First-principles data

Compound  Symmetry  System  Functional  Result  expt.
SrI2  I41/amd  -  r²SCAN+rVV10  volume per atom 47.6 A^3/atom  SrI2 (Pbca): volume 41.45 Å³/atom (diffraction)
C2H4OBr2  P-1, #2  non-spin-polarized  r²SCAN+D4  mass density 2.77 g/cc  -
NbTe2  R-3m  -  r²SCAN+rVV10  mass density 7.06 g/cc; energy relative to competing phases 35 meV per atom; cohesive energy Ec 4.44 eV/atom; N(EF) 0.63 per eV per atom  density 7.62 g/cm³ (rhombohedral, distorted octahedral)
NpSe2  Cmcm  -  r²SCAN+rVV10  volume per atom 25.1 A^3/atom  -
La3BeCrS7  P63, #173  -  r2SCAN  volume per atom 22.4 A^3/atom  -
Tl2HgO2  R-3m  -  r²SCAN+rVV10  mass density 9.49 g/cc; energy relative to competing phases 47 meV per atom; cohesive energy Ec 2.82 eV/atom  -
B2 HfCo  Pm-3m, #221  -  r2SCAN  computed E_gap 0.00 eV  -
beryl (Be3Al2Si6O18)  -  -  an optimally tuned hybrid  computed E_gap 9.42 eV  band gap 8.9 eV (single crystal, 300 K, estimate from VUV reflection and luminescence excitation spectra)
Lu(OH)Br2  P-1  -  r²SCAN+D4  mass density 5.08 g/cc; energy relative to competing phases 26 meV per atom  -
SrCa5Sn3  Imm2  -  r2SCAN  computed lowest direct bandgap 0.86 eV  -
rock-salt manganous oxide  -  -  r²SCAN+U  G 68 GPa; modulus of elasticity 179 GPa  shear modulus 68.1 GPa (manganosite, 298 K), Young's modulus 173 GPa (cubic, 293 K, polycrystal average from single-crystal data)
HfTiN2Cl2  Pmm2, #25  -  r²SCAN+rVV10  volume per atom 17.9 A^3/atom  -
ZrPtSb  Pnma  -  r2SCAN  magnetic moment 0.00 μ_B/atom  -
YTh2FeSb6  C2, #5  -  r2SCAN  volume per atom 27.5 A^3/atom  -
Ca2Pt9B6  P6/mmm, #191  -  r2SCAN  mass density 12.37 g/cc; cohesive energy Ec 5.91 eV/atom; N(EF) 0.23 per eV per atom  -
PdSn3  Cmce, #64  -  r2SCAN  volume per atom 23.0 A^3/atom  volume 22.60 Å³/atom (diffraction)